Calculated properties

| Compound | Space group | System | Method | Remark | Result | experiment |
|---|---|---|---|---|---|---|
| La2RuAlO6 | P4/mmm | 3 GPa | r2SCAN+rVV10 | doubtful | net magnetization 0.10 μ_B/atom | - |
| ordered Hf0.5Zr0.5SnSe4 | - | 2D slab, -1.2% uniaxial strain along the shortest lattice vector | PBEsol | - | vacuum work function 5.72 eV | - |
| Co2RuSi6 | Immm | - | MACE-MPA-0 (machine-learned potential) | doubtful: it relaxed to a cell whose proportions differ from the given one's by over 8% | Voigt–Reuss–Hill shear modulus 42.80 GPa; Young's modulus (Voigt–Reuss–Hill average) 117.6 GPa | - |
| LaNi2 | Fd-3m | fixed HfNi2 cell | PBEsol | - | mean distance to the closest neighbouring atom 2.552 Å; avg. NN distance at the La site (16 neighbors) 2.861 Å | - |
| RbTl7Mn2O6 | C2/m | - | r2SCAN | - | net magnetization 0.00 μ_B/atom | - |
| NiV2O6 | - | 2D slab | PBEsol+U | - | ionisation energy 6.74 eV | - |
| ordered In0.5Ga0.5Se0.25S0.25Te0.5 | - | 2D slab | PBEsol+D3(BJ) | doubtful | ionisation energy 5.45 eV | - |
| V3B4 | Immm | - | MACE-MPA-0 (machine-learned potential) | - | atomic volume 8.6 Å^3/atom | volume 8.52 Å³/atom (diffraction) |
| Co2Si | Pnma | - | SevenNet-l3i5 (machine-learned potential) | - | heat of formation -0.50 eV/atom | formation enthalpy -27.6 kcal/mol (298 K, listed as formation energy) |
| AgAu4Sb | P-6m2 | - | BLYP | - | atomic volume 21.1 Å^3/atom | - |
| Hf4AuAgAl6 | C2/m | -2% biaxial strain in the (001) plane | PBEsol | - | longest Ag–neighbour distance in the first coordination sphere 2.610 Å; out-of-plane strain normal to (001) 1.302 % | - |
| Hf2ZrSe4Te2 | C2/m | +4.5% isotropic strain within the (100) plane | PBE+D3(BJ) | - | energy relative to the unstrained structure 21.16 meV/atom; average in-plane stress (tensile positive) 2.717 GPa | - |
| NaAgO2 | C2/m | +1.5% [010]/[100] shear strain | vdW-DF-C09 | without LO-TO splitting | top zone-centre optical mode 558 1/cm | - |
| Ti2NiCu | P21/m | uniaxially strained by +1.5% along [001] | LDA | - | atomic volume 13.1 Å^3/atom | - |
| PbSiGe2 | P3m1 | - | MACE-MPA-0 (machine-learned potential) | - | bulk modulus K 51 GPa | - |
| Al3B5N8 | P3m1 | - | r2SCAN+rVV10 | - | D(E) averaged from about 0.4 eV below to about 0.4 eV above EF 0.157 states/eV per atom | - |
| InSbNAs | P3m1 | fixed InGaNAs cell | r2SCAN | - | mean distance to the closest neighbouring atom 2.250 Å; avg. NN distance at the Sb site (3 neighbors) 2.157 Å | - |
| ordered GaTe0.25Se0.75 | P3m1 | uniaxially strained by +1.2% along [11-20] | SevenNet-l3i5+D3(BJ) (machine-learned potential) | - | atomic volume 26.4 Å^3/atom | - |
| YLuSe2F2 | R-3m | +0.8% isotropic strain within the (0001) plane | PBEsol | - | theoretical band gap 1.86 eV | - |
| Zr2SnPtSe8 | - | 2D slab | LDA | - | conduction band minimum below the vacuum level 5.33 eV | - |
| SrSnO3 | Pm-3m | fixed BaSnO3 cell | PBE | - | VRH Poisson's ratio 0.225; polycrystalline longitudinal elastic wave velocity vl 6.104 km/s; transverse acoustic velocity vT in polycrystalline form 3.636 km/s; θD from the mean sound velocity 490.2 K | - |
| BaW6O18 | P6mm | +3% isotropic strain within the (0001) plane | PBEsol | - | theoretical band gap 0.00 eV | - |
| PbSi4C5 | R3m | - | GFN1-xTB (tight binding) | - | C13 76.48 GPa; C33 393.4 GPa; C44 92.50 GPa; VRH Poisson's ratio 0.240; polycrystalline longitudinal elastic wave velocity vl 8.053 km/s; transverse acoustic velocity vT in polycrystalline form 4.712 km/s | - |
| W2MoCrN4 | P-3m1 | [0001] axis strained by -3%, remaining dimensions unchanged | AM05 | doubtful: the average over energy may be far from the value at the Fermi level itself, and can even change the other way | D(E) averaged from about 0.2 eV below to about 0.2 eV above EF 0.447 states/eV per atom | - |
| Cd3HgS4 | P3m1 | -1% uniaxial strain along [11-20] | PBEsol | - | effective mass of electrons 0.07 m₀ | - |
| Na2LaYO4 | C2/m | uniaxially strained by -2% along [100] | LDA (VWN) | - | effective mass of electrons 0.46 m₀ | - |
| Mg6Se5Te | R3 | - | PET-OMAD-S (machine-learned potential) | - | lowest zone-centre optic mode frequency (negative when imaginary) 44.84 1/cm | - |
| PdSb2 | Pa-3 | - | optB88-vdW | - | atomic volume 23.8 Å^3/atom | volume 22.45 Å³/atom (diffraction) |
| HgB2CGe | Pmn21 | - | PET-OMat-S (machine-learned potential) | without LO-TO splitting | top zone-centre optical mode 990 1/cm | - |
| Rb5Cl3Br2 | Immm | +1% biaxial strain in the (001) plane | PBEsol | doubtful | hole effective mass (harmonic mean over directions) 1.940 m₀ | - |
| Ce2ZrO6 | Immm | +0.5% biaxial strain in the (100) plane | PBE | - | longest Ce–neighbour distance in the first coordination sphere 2.385 Å; out-of-plane strain normal to (100) -0.478 % | - |
| rhombohedral BiAlO3 | R3c | - | PBEsol | - | atomic volume 11.0 Å^3/atom | - |